FeTi2S2Se2 in No. 12 (at 20 GPa) was studied in GFN1-xTB (tight binding) (remark: doubtful: it relaxed to a cell whose proportions differ from the given one's by over 8%), where its average volume per atom equals 13.4 Å3/atom.

Ga5AlNAs5 in Pm was studied in PET-OMat-S (machine-learned potential), where its average volume per atom equals 21.1 Å3/atom.

Within PBEsol, PbSi3C2Ge2 in No. 35 (at 5 GPa) is found to have an average volume per atom of 16.0 Å3/atom.

TlAgSe in No. 123 (at 15 GPa) was studied in PBEsol, where its average volume per atom equals 22.3 Å3/atom. Measurements on TlAgSe (Pnma) at ambient pressure find a volume of 25.11 Å³/atom (diffraction).

Within rev-vdW-DF2, Pd3AlPb2I2 in No. 44 is found to have an average volume per atom of 26.3 Å3/atom.

Within optB88-vdW, W2Re2S3Se5 in P3m1 is found to have an average volume per atom of 20.0 Å3/atom.

Within BLYP, SnGe7Si4 in No. 156 (+3% equibiaxial strain in (0001)) is found to have an average volume per atom of 26.5 Å3/atom.

Zr2SiC3 in Cm was studied in PET-OMat-S (machine-learned potential), where its average volume per atom equals 12.4 Å3/atom.

GePbCSn in No. 156 was studied in LDA, where its average volume per atom equals 22.5 Å3/atom.

Al2O3 in No. 148 was studied in CHGNet 0.3.0 (machine-learned potential), where its average volume per atom equals 9.2 Å3/atom. Experiment gives Al2O3 (R-3c) a volume of 8.50 Å³/atom (diffraction).

Within PBE, Li5TaO5 in C2/m (-0.8% uniaxial strain along [100]) is found to have an average volume per atom of 9.9 Å3/atom.

TaVWN3 in No. 38 (uniaxial strain ε = -2.4% along [001]) was studied in PET-OMat-S (machine-learned potential), where its average volume per atom equals 9.9 Å3/atom.

CaLi9Co2 in No. 191 was studied in PBE, where its average volume per atom equals 17.2 Å3/atom.

LaYTi2O6 in No. 123 was studied in SevenNet-0 (machine-learned potential), where its average volume per atom equals 12.1 Å3/atom.

Within PBEsol, ordered Sn0.3Ge0.3Si0.4 in No. 44 (-1.5% equibiaxial strain in (001)) is found to have an average volume per atom of 24.8 Å3/atom.

ordered PtNiGe0.5Si1.5 in No. 99 (-2% equibiaxial strain in (001)) was studied in PBE, where its average volume per atom equals 13.5 Å3/atom.

Within PBEsol, ordered PtGe0.25Si0.75 in No. 6 (uniaxial strain ε = +2% along [100]) is found to have an average volume per atom of 15.3 Å3/atom.

ZrTa2Si2Ge in Cmmm (at 15 GPa) was studied in r²SCAN, where its average volume per atom equals 15.4 Å3/atom.

Within PET-OMat-S (machine-learned potential), HfWO4 in No. 31 (remark: doubtful: it relaxed to a cell whose proportions differ from the given one's by over 8%) is found to have an average volume per atom of 12.5 Å3/atom.

inverse Heusler Fe2NiSi (at 20 GPa) was studied in PBEsol, where its average volume per atom equals 10.0 Å3/atom.

ordered Ba0.5Sr0.5ZrO3 in No. 123 (at 6 GPa) was studied in rigid-ion Morse (force field), where its average volume per atom equals 14.1 Å3/atom.

Within non-SCC DFTB (tight binding), SiO2 in No. 40 is found to have an average volume per atom of 14.1 Å3/atom. In the lab, SiO2 (P3221) shows a volume of 13.03 Å³/atom (diffraction).

Sr2HfSnO6 in P4/mcc was studied in MACE-MPA-0 (machine-learned potential), where its average volume per atom equals 13.8 Å3/atom.

ordered Mg0.2Hg0.6Zn0.2Te in No. 44 (-1.5% equibiaxial strain in (100)) was studied in PET-OMAD-S (machine-learned potential), where its average volume per atom equals 32.5 Å3/atom.

Within MACE-MPA-0 (machine-learned potential), CrP in No. 187 is found to have an average volume per atom of 12.1 Å3/atom. Experiment gives CrP (Pnma) a volume of 12.47 Å³/atom (diffraction).

Within PET-OMat-S (machine-learned potential), Cd in No. 139 is found to have an average volume per atom of 23.2 Å3/atom. As measured, Cd (P63/mmc) has a volume of 21.59 Å³/atom (diffraction).

KBiO2 in No. 166 (at 7.5 GPa) was studied in BLYP, where its average volume per atom equals 17.0 Å3/atom. In the lab, KBiO2 (C2/c) at ambient pressure shows a volume of 18.92 Å³/atom (diffraction).

Within PBE, ScAlO3 perovskite in No. 62 (-2.4% equibiaxial strain in (001)) is found to have an average volume per atom of 9.3 Å3/atom. In experiments on unstrained ScAlO3 (Pnma), the volume is 9.30 Å³/atom (293 K, diffraction).

InScMn2O6 in P-3m1 (-3.6% biaxial strain in the (0001) plane) was studied in PET-OMat-S (machine-learned potential), where its average volume per atom equals 11.4 Å3/atom.

ordered Hf0.5Ti0.5Ge in No. 51 (uniaxial strain ε = -2.4% along [001]) was studied in PET-MAD-S 1.6 (machine-learned potential), where its average volume per atom equals 16.9 Å3/atom.

K2PbSnICl5 in No. 47 was studied in PET-MAD-S 1.6+D3(BJ) (machine-learned potential), where its average volume per atom equals 36.8 Å3/atom.

Within LDA, B1 PbSe (uniaxial strain ε = +0.8% along [110]) is found to have an average volume per atom of 27.1 Å3/atom. As measured, unstrained PbSe (Fm-3m) has a volume of 28.71 Å³/atom (diffraction).